First-principles data

| Formula | Space group | System | Method | Remark | Cell volume per atom [Å³/atom] | observed |
|---|---|---|---|---|---|---|
| orthorhombic Ru2AsS | Pmm2 | - | PBEsol | - | 15.2 | - |
| orthorhombic TiV2NbO8 | Cmmm | (001) plane strained biaxially by -1.5% | PET-OMat-S (machine-learned potential) | - | 10.9 | - |
| monoclinic KSbSe2 | P2/c | - | PBE | doubtful: this method may have relaxed the cell to another structure than the given one | 34.6 | KSbSe2 (P-1): volume = 30.48 Å³/atom (diffraction) |
| thiospinel CuRh2S4 | - | - | PBE | doubtful | 17.3 | volume = 16.76 Å³/atom (diffraction) |
| hexagonal CrSi2 | P6422 | - | PET-MAD-S 1.6 (machine-learned potential) | - | 11.7 | volume = 12.02 Å³/atom (diffraction) |
| stannite Cu2MnSnS4 | I-42m | -0.75% [100] uniaxial strain | MACE-MPA-0 (machine-learned potential) | - | 20.6 | - |
| PbHgTe2 | R-3m | at 1 GPa | PET-OMat-S (machine-learned potential) | - | 31.4 | - |
| cubic AsTe | Fm-3m | (111) plane strained biaxially by +1% | LDA | - | 25.0 | - |
| monoclinic Mg3Cd4SeTe6 | Cm | - | PET-OMat-S (machine-learned potential) | - | 34.5 | - |
| cubic Sn | Pm-3m | - | PBE | - | 29.3 | Sn (I41/amd): volume = 27.05 Å³/atom (diffraction) |
| In2AlGaSb3As | Amm2 | - | PET-OMat-S+D3(BJ) (machine-learned potential) | - | 30.2 | - |
| VTaO4 | Cmmm | -1.2% uniaxial strain along [001] | PBE | - | 11.2 | - |
| trigonal TiSn3S7Se | P3m1 | - | PBE+D3(BJ) | - | 22.0 | - |
| monoclinic Cd3S2Se | Cm | - | PBEsol | - | 25.9 | - |
| orthorhombic CaMgOS | Pmmm | - | MACE-MPA-0 (machine-learned potential) | - | 18.4 | - |
| Ge | Ia-3 | - | SevenNet-l3i5 (machine-learned potential) | - | 22.0 | Ge (Fd-3m): volume = 22.64 Å³/atom (298 K, diffraction) |
| hexagonal WMoTe4 | P-6m2 | at 3 GPa | rev-vdW-DF2 | - | 24.1 | - |
| trigonal W4S3Se4Te | P3m1 | - | GFN1-xTB (tight binding) | - | 18.1 | - |
| beta-InSe | P63/mmc | at 2 GPa | PBE+D4 | - | 28.0 | - |
| hcp Zn | P63/mmc | - | r2SCAN | - | 14.4 | volume = 15.21 Å³/atom (diffraction) |
| TiOS | P-4m2 | - | LDA | - | 16.4 | - |
| trigonal In3GaTe4 | P3m1 | (0001) plane strained biaxially by -3% | PBE+D3(BJ) | - | 32.1 | - |
| ScBiFe2O6 | R3 | spins alternating (0001) planes | LDA | - | 10.9 | - |
| trigonal In3PAsSb | P3m1 | - | PBEsol | - | 29.3 | - |
| monoclinic H4MnO2Br2 | C2/m | +1% [010] uniaxial strain | PBEsol | not the ground state | 14.3 | - |
| orthorhombic AuAg2Bi2 | Cmce | (100) plane strained biaxially by +2.4% | PET-OMAD-S (machine-learned potential) | - | 22.8 | - |
| tetragonal LiNaO | P4/nmm | (001) plane strained biaxially by -2.4% | MACE-MPA-0+D3(BJ) (machine-learned potential) | - | 9.5 | - |
| cubic HfO2 | Fm-3m | - | PET-OMAD-S (machine-learned potential) | - | 10.6 | volume = 11.15 Å³/atom (diffraction) |
| La2CoNiTe6 | R-3 | - | PBE | - | 26.4 | - |
| tetragonal HfGeO4 | I41/a | (001) plane strained biaxially by -3% | PET-OMAD-S+D3(BJ) (machine-learned potential) | - | 9.7 | unstrained HfGeO4 (I41/a): volume = 10.34 Å³/atom (diffraction) |
| hexagonal diamond Si | - | (10-10) plane strained biaxially by -1% | SCC-DFTB (tight binding) | - | 20.1 | unstrained Si (Fd-3m): volume = 20.02 Å³/atom (298 K, diffraction) |
| orthorhombic VWN2 | Pmn21 | - | PET-OMat-S (machine-learned potential) | - | 11.4 | - |